Calculated properties

Within optB88-vdW, wurtzite MgTe ((0001) biaxial strain, ε = -1.5%) (remark: without LO-TO splitting) is found to have a maximum zone-center phonon frequency (no LO-TO splitting) of 276 cm-1.
Within EAM (force field), FeNi3Pd3Pt (space group P-4m2) is found to have a K_0 of 175 GPa.
SrRuN2 (space group P4/nmm) was studied in optB88-vdW, where its average volume per atom equals 14.7 Å³ per atom.
Within GGA-PBEsol, BaCaHfO6Zr (space group Pmmm) (9 GPa) is found to have an a-axis lattice constant of 4.058 Å, a cell length b of 5.744 Å, a unit-cell edge length c of 5.750 Å, a crystallographic density D_x of 6.729 g/cm³, an average nearest-neighbour interatomic distance of 2.191 Å and a minimum first-shell coordination distance d_min of Hf of 2.023 Å.
Within DFT-LDA, Hf3O8Zr (space group P-42m) (remark: doubtful) is found to have a directionally averaged hole effective mass (harmonic mean) of 1.229 mₑ.
Within GGA-PBE, Ge3In2Li2O12Si (space group P1) is found to have a theoretical bandgap of 2.67 eV.
Ge4SSe2Te (space group Pm) ((001) biaxial strain, ε = -1.5%) was studied in SCAN, where its theoretical smallest direct gap equals 0.814 eV.
TiNb3Al2C2 (space group P3m1) was studied in GGA-PBEsol, where its average volume per atom equals 14.1 Å³ per atom.
A two-dimensional (2D) nanosheet of Sc2SeTe2 was studied in GGA-PBEsol (remark: doubtful), where its electron affinity (EA) equals 4.70 eV.
NSeTa (space group C2/m) was studied in SCAN (remark: doubtful: it includes the strain energy of another functional's geometry), where its formation energy from the elements equals -0.80 eV per atom.
Within PBE+U, CaFe2Ge2O8 (space group P-3) is found to have an average volume per atom of 15.1 Å³ per atom.
Co2PtRh (space group P3m1) was studied in GGA-PBE, where its formation energy from the elements equals 0.05 eV per atom.
rock-salt VN (space group Fm-3m) was studied in GGA-PBEsol, where its DOS within ~0.2 eV of E_F equals 0.824 states/eV per atom, its modulus of rigidity (Hill average) equals 172.8 GPa, its VRH-averaged elastic modulus E equals 444.1 GPa, its elastic stiffness coefficient c11 equals 693.1 GPa, its elastic stiffness coefficient c12 equals 170.5 GPa and its elastic stiffness coefficient c44 equals 130.2 GPa. In the lab, it shows a shear modulus of 142 GPa (NaCl type) and a Young's modulus of 380 GPa (cubic, 298 K). In the lab, VN (Fm-3m) shows a C11 of 533 GPa (film, line-focus acoustic microscopy) and a C12 of 135 GPa (film, line-focus acoustic microscopy). In the lab, VN (cubic, Fm-3m) shows a C44 of 138 GPa (epitaxial single-crystal film on MgO(001), 1.2 um thick, SAW velocity directional variation).
Within MEAM (force field), fcc Ca is found to have an average volume per atom of 43.4 Å³ per atom. Experimentally, Ca (Fm-3m) has a volume of 43.63 Å³/atom (299 K, diffraction).
orthorhombic LaLuO3 was studied in SevenNet-l3i5 (machine-learned potential), where its average volume per atom equals 14.7 Å³ per atom.
alpha-Bi was studied in PET-OMAD-S (machine-learned potential), where its average volume per atom equals 34.4 Å³ per atom. Experiment gives Bi (R-3m) a volume of 34.99 Å³/atom (4 K, diffraction).
GeSi2 (space group I-4m2) was studied in GGA-PBE (remark: without LO-TO splitting), where its maximum zone-center phonon frequency (no LO-TO splitting) equals 468 cm-1.
AlRh2 (space group I4/mmm) was studied in MACE-MPA-0 (machine-learned potential), where its average volume per atom equals 13.9 Å³ per atom.
A two-dimensional (2D) nanosheet of BiSb3Te6 (biaxial strain ε_∥ = +1%) was studied in RPBE+D3, where its directionally averaged hole effective mass (harmonic mean) equals 0.531 mₑ.
Within SevenNet-0 (machine-learned potential), Ga4PAs3 (space group Amm2) is found to have an average volume per atom of 22.9 Å³ per atom.
In2LiRh (space group Fm-3m) was studied in PET-MAD-S 1.6 (machine-learned potential), where its K_0 equals 96 GPa.
Within GGA-PBEsol, Cl3CsPb (space group R3m) ((0001) biaxial strain, ε = -1%) is found to have an ε_⊥ (normal to the (0001) plane) of 2.142 %.
Within r2SCAN meta-GGA, N2VW (space group Pmn21) (under biaxial strain of +4.5% in the (001) plane, other dimensions fixed) is found to have a DOS within ~0.2 eV of E_F of 0.725 states/eV per atom, an E(ε) − E(0) of 65.83 meV per atom and an average in-plane stress (tensile positive) of 19.14 GPa.
mullite-type Al4Bi2O9 (under uniaxial strain of +1% in the [010] direction) was studied in GGA-PBE, where its CBM effective mass equals 0.59 mₑ.